According to MACE-MPA-0 (machine-learned potential), tetragonal Cu6TaTe8V [#115] (+2% biaxial strain in the (110) plane) has a V/N of 27.8 Å^3/atom.
At the DFT (LDA) level, tetragonal Al2In [#139] shows a V/N of 19.0 Å^3/atom.
According to PBEsol+D3, trigonal AlGa5P4Sb2 [#156] has a V/N of 22.7 Å^3/atom.
At the DFT-PBEsol level, tetragonal BCoFe2Mg [#123] shows a V/N of 11.3 Å^3/atom.
According to r2SCAN+D3(BJ), monoclinic AsCdI [#11] has a V/N of 33.7 Å^3/atom.
According to DFT-r2SCAN, cubic CoPd7 [#225] has a V/N of 14.6 Å^3/atom.
At the DFT-HSE06 level, Na2TlNbO4 [I-42m] (+1% biaxial strain in the (110) plane) shows a V/N of 17.1 Å^3/atom.
Experimentally, unstrained F5FeRb2 (Pnma) has a volume of 16.48 Å³/atom (diffraction). At the DFT-HSE06 level, tetragonal F5FeRb2 [#123] (-3% uniaxial strain along [001]) shows a V/N of 19.5 Å^3/atom.
At the MACE-MPA-0 (machine-learned potential) level, hexagonal Al2Sc [#191] shows a V/N of 18.3 Å^3/atom.
As measured, FeMoO6Sr2 (I4/mmm) has a volume of 12.28 Å³/atom (diffraction). According to DFT-r2SCAN, tetragonal FeMoO6Sr2 [#123] (remark: doubtful) has a V/N of 12.4 Å^3/atom.
At the DFT-r2SCAN level, cubic SbZr [#198] shows a V/N of 22.8 Å^3/atom.
At the DFT-r2SCAN level, orthorhombic As2In3P [#44] (-1.6% biaxial strain in the (001) plane) shows a V/N of 27.1 Å^3/atom.
At the DFT-PBEsol level, Zr3Ni4Sb2As2 [I-42m] shows a V/N of 18.4 Å^3/atom.
According to PET-MAD-S 1.6 (machine-learned potential), cubic CaCl6In [#225] has a V/N of 35.9 Å^3/atom.
According to r2SCAN+D3(BJ), C2H3AgClN [P21/m] has a V/N of 13.0 Å^3/atom.
At the DFT-PBEsol level, trigonal Ag3CeSb2 [#164] shows a V/N of 22.1 Å^3/atom.